Computed values

We ran LDA on ordered Hf0.75Ti0.25As [P3m1] and found that its density of states within about 0.4 eV of the Fermi level is 0.382 states/eV per atom. We ran r²SCAN+SOC on Ga on the Al site in Zr5Cu2Al [C2/m] (site fraction 1/4) and found that its density of states within about 0.4 eV of the Fermi level is 0.815 states/eV per atom. We ran AM05 on FeAl6 [Cmcm] and found that its density of states within about 0.4 eV of the Fermi level is 0.337 states/eV per atom. We ran HSE06 on BaPtSn3 [I4mm] and found that its density of states within about 0.4 eV of the Fermi level is 0.288 states/eV per atom. We ran SOGGA on Nb3V3IrAu [R3] and found that its density of states within about 0.4 eV of the Fermi level is 1.038 states/eV per atom and its energy of mixing from V6IrAu and Nb6IrAu in the Pm-3 structure is 37.75 meV/atom. We ran r²SCAN on Fe3Mo3Co [I4mm] and found that its density of states within about 0.4 eV of the Fermi level is 0.789 states/eV per atom, its spin polarisation near the Fermi level is 10.07 %, its largest spin moment on one atom is 2.558 μB and its energy of mixing from Fe6Co and Mo6Co in the I4/mmm structure is 177.2 meV/atom. When SrPdAgSi2 [I-4m2] is calculated with MGGAC, the density of states within about 0.4 eV of the Fermi level is 0.398 states/eV per atom. We ran TM on Mo2RhAl [P4/mmm] and found that its density of states within about 0.4 eV of the Fermi level is 0.719 states/eV per atom. We ran r²SCAN+SOC on neutral Pd on the Bi site (5-fold site) in Sr2Pd4GeBi3 [P-4m2] (30-atom host supercell) and found that its density of states within about 0.4 eV of the Fermi level is 0.523 states/eV per atom. When C substituting for N (site 5 of 8) in W2Mo5CrN8 [P3m1] (4.17% C) is calculated with HSE06, the density of states within about 0.4 eV of the Fermi level is 0.335 states/eV per atom. When S on the Cl site in YbH2O2Cl [P2_1/m] (site fraction 1/4) is calculated with r²SCAN (remark: doubtful), the density of states within about 0.4 eV of the Fermi level is 2.247 states/eV per atom. When LaNiCu2 [R3m] is calculated with vdW-DF-C09, the density of states within about 0.4 eV of the Fermi level is 0.606 states/eV per atom. We ran PBEsol on MnAuCu6 [P-6m2] (remark: not the ground state) and found that its density of states within about 0.4 eV of the Fermi level is 0.458 states/eV per atom, its spin polarisation near the Fermi level is -29.76 % and its largest spin moment on one atom is 3.704 μB. We ran HSE12s on B1 PuSb and found that its density of states within about 0.4 eV of the Fermi level is 1.530 states/eV per atom, its spin polarisation near the Fermi level is 83.19 % and its largest spin moment on one atom is 5.051 μB. In experiments on PuSb (Fm-3m), the ordered moment is 0.75 μB (NaCl type, for Pu, ferromagnetic phase). We ran HISS on K substituting for Sr (14-fold site) in Sr5Bi3 [P63/mcm] (1 in 20) (remark: doubtful: a missing or small moment may come from starting with too little spin, or none) and found that its density of states within about 0.4 eV of the Fermi level is 0.223 states/eV per atom. We ran LDA on CsCl-type IrAl (remark: doubtful) and found that its density of states within about 0.4 eV of the Fermi level is 0.379 states/eV per atom. We ran PBEsol on LuScMn4C4 [F222] and found that its density of states within about 0.4 eV of the Fermi level is 0.711 states/eV per atom. When Ga on the Ni site in L12 Ni3Sn [Pm-3m] (site fraction 1/24) is calculated with r²SCAN+rVV10, the density of states within about 0.4 eV of the Fermi level is 0.527 states/eV per atom. When hexagonal TaSi2 is calculated with AM05, the density of states within about 0.4 eV of the Fermi level is 0.297 states/eV per atom. We ran HSE06 on the neutral Pd vacancy in Ca2PtPdSn4 [Amm2] (32-atom host supercell) and found that its density of states within about 0.4 eV of the Fermi level is 0.300 states/eV per atom. When the neutral Ag vacancy in HfAuAg [P4/nmm] (24-atom host supercell) is calculated with vdW-DF-cx, the density of states within about 0.4 eV of the Fermi level is 0.424 states/eV per atom. We ran r²SCAN on HgCr2Se4 [I4_1/amd] and found that its density of states within about 0.4 eV of the Fermi level is 0.094 states/eV per atom, its spin polarisation near the Fermi level is 60.19 % and its largest spin moment on one atom is 3.074 μB. Measurements on HgCr2Se4 (Fd-3m) find an ordered moment of 3 μB (for Cr, 2 K, saturation magnetization per Cr ion). We ran r²SCAN+rVV10+SOC on neutral Al on the Zn site in Ba4ZnAl [P4/mmm] (24-atom host supercell) and found that its density of states within about 0.4 eV of the Fermi level is 0.850 states/eV per atom. When triclinic CuWO4 is calculated with r²SCAN (remark: not the ground state), the density of states within about 0.4 eV of the Fermi level is 0.030 states/eV per atom, the spin polarisation near the Fermi level is -59.00 % and the largest spin moment on one atom is 0.705 μB. Experiment gives CuWO4 (P-1) an ordered moment of 0.67 μB (triclinic cuproscheelite, for Cu). We ran r²SCAN on a neutral Zr-on-Al antisite in ZrAgAl [P31m] (27-atom cell) and found that its density of states within about 0.4 eV of the Fermi level is 0.677 states/eV per atom. When Bi on the Al site in tetragonal Pt3Al [P4/mbm] (site fraction 1/8) is calculated with PBEsol, the density of states within about 0.4 eV of the Fermi level is 0.520 states/eV per atom. When ordered Sr0.5Ca0.5LaIn2 [R-3m] is calculated with HSE06, the density of states within about 0.4 eV of the Fermi level is 0.546 states/eV per atom. We ran r²SCAN on In on the Ag site (10-fold site) in Ag3Te2 [P2] (site fraction 1/18) and found that its density of states within about 0.4 eV of the Fermi level is 0.413 states/eV per atom. When the neutral Hf vacancy (next to 4 C and 2 N) in Hf5C4N [C2/m] (30-atom host supercell) is calculated with HSE06, the density of states within about 0.4 eV of the Fermi level is 0.176 states/eV per atom. When Pd5Ag2 [C2/c] is calculated with r²SCAN, the density of states within about 0.4 eV of the Fermi level is 1.240 states/eV per atom. We ran r²SCAN on Fe8MnSi15 [I4mm] and found that its density of states within about 0.4 eV of the Fermi level is 0.277 states/eV per atom, its spin polarisation near the Fermi level is 22.64 % and its largest spin moment on one atom is 3.575 μB. When zinc-blende MnN [F-43m] is calculated with AM05 (remark: doubtful: the average over energy may be far from the value at the Fermi level itself, and can even change the other way), the density of states within about 0.4 eV of the Fermi level is 0.928 states/eV per atom.